Compound & Symmetry & System & Theory & Remark & Result & lab value \\
\hline
Ga4Al2N3P3 & Cm & -4.5% biaxial strain in the (100) plane, other dimensions held & PBE & - & DOS near E$_{F}$ (about ±0.4 eV) 0.029 states/eV per atom & - \\
Hf2Nb3 & Fmmm & +1.5% biaxial strain in the (100) plane & LDA & - & DOS near E$_{F}$ (about ±0.2 eV) 1.579 states/eV per atom & - \\
Sr10As5ClBr4 & R-3m & - & PBE & - & formation energy -1.67 eV per atom & - \\
AgInS$_{2}$ (silver indium sulfide) & Ama2, no. 40 & - & PBEsol & - & density 4.971 g/cm³; mean distance to the closest neighbouring atom 2.453 Å; lattice constant a 8.186 Å; lattice parameter b 8.169 Å; unit cell dimension c 11.46 Å & AgInS2 (chalcopyrite, I-42d): density 5 g/cm³ (X-ray) \\
GaAl$_{2}$PAs$_{2}$ & I-4m2, no. 119 & biaxially strained by +2% in the (001) plane & PBE+D3(BJ) & without LO-TO splitting & highest phonon wavenumber at q = 0 (without LO–TO splitting) 405 1/cm & - \\
TaVCSi & R3m & at 5 GPa & PBE & - & DOS near E$_{F}$ (about ±0.2 eV) 0.900 states/eV per atom; mean Fermi velocity ⟨v$_{F}$⟩ 3.475 10⁵ m/s & - \\
Cu$_{2}$O (copper(I) oxide) & Pn-3m, no. 224 & - & LDA & - & bulk modulus B 150 GPa & bulk modulus 114.4 GPa (cubic cuprite-type) \\
Sb$_{2}$CuSn & Fm-3m, no. 225 & - & PBEsol & - & V/N 22.7 Å^3/atom & - \\
NaInSe$_{2}$ & R-3m, no. 166 & +2.4% strain applied along the [1-100] axis & PET-OMat-S+D3(BJ) (machine-learned potential) & - & lowest zone-center optical phonon frequency (negative if imaginary) 91.49 1/cm & - \\
GaAlO3 & R3c & +1.5% biaxial strain in the (10-10) plane, other dimensions held & PBE0@PBE & - & calculated E$_{g}$ (direct) 6.145 eV & GaAlO3 (alloy, R-3c): band gap 6.45 eV (film, XPS energy-loss onset) \\
PdCo3GeSi3 & R3 & - & PBE & - & density 7.528 g/cm³; mean distance to the closest neighbouring atom 2.359 Å; lattice constant a 6.448 Å; unit cell dimension c 8.088 Å; average nearest-neighbor distance at the 13-coordinate Pd site 2.650 Å & - \\
HgPNI$_{2}$ & Amm2, no. 38 & P = 1 GPa & GLLB-SC & doubtful & harmonic average of the effective mass of holes over crystal directions 0.713 mₑ & - \\
ordered NaTa$_{0.5}$Nb$_{0.5}$O$_{3}$ & R3, no. 146 & biaxially strained by +3% in the (0001) plane & PBE & - & lattice strain Δd/d$_{0}$ of the (0001) planes -1.642 % & - \\
TiNbRu$_{4}$Al$_{2}$ & P4/mmm, no. 123 & - & PET-OMAD-S (machine-learned potential) & - & elastic stiffness coefficient c$_{44}$ 105.0 GPa; Poisson's ratio (Hill) 0.278; longitudinal wave velocity of the polycrystalline aggregate 6.399 km s⁻¹; transverse acoustic velocity v$_{T}$ in polycrystalline form 3.546 km s⁻¹; Debye temperature from elastic constants 488.1 K & - \\
TiMoS$_{3}$Se & P3m1, no. 156 & biaxially strained by -0.75% in the (0001) plane & LDA & - & calculated E$_{g}$ 0.00 eV & - \\
LiAuTe & Fddd, no. 70 & - & PBE+D3(BJ) & - & V/N 24.7 Å^3/atom & - \\